At the optB88-vdW level, Nb3Mo2Ru [P4/mmm] shows a calculated band gap of 0.0 eV.
According to r²SCAN+D3(BJ), Be3Zn3S5Se [P3m1] (under biaxial strain of +2% in the (0001) plane) has a calculated band gap of 2.8 eV.
At the DD-RSH-CAM level, indium orthotantalate [Cmmm] (+1% uniaxial deformation along [100]) shows a calculated band gap of 5.0 eV.
At the r²SCAN+D3(BJ)-ATM level, Ga7P2Bi2Sb3 [R3m] shows a calculated band gap of 0.0 eV.
According to BEEF-vdW, Pt3TeSSe4 [Cm] (remark: doubtful: it relaxed to a cell whose proportions differ from the given one's by over 8%) has a calculated band gap of 0.3 eV.
At the r²SCAN+D3(BJ) level, Zr2Nb2CN [P2/m] shows a calculated band gap of 0.0 eV.
As measured, PbHfO3 (perovskite, Pbam) has a band gap of 3.4 eV (optical measurement). According to mBEEF, lead hafnium oxide [R-3] (remark: doubtful: it relaxed to a cell whose proportions differ from the given one's by over 8%) has a calculated band gap of 3.3 eV.
At the HISS level, CaBi2O4 [C2/m] shows a calculated band gap of 3.3 eV.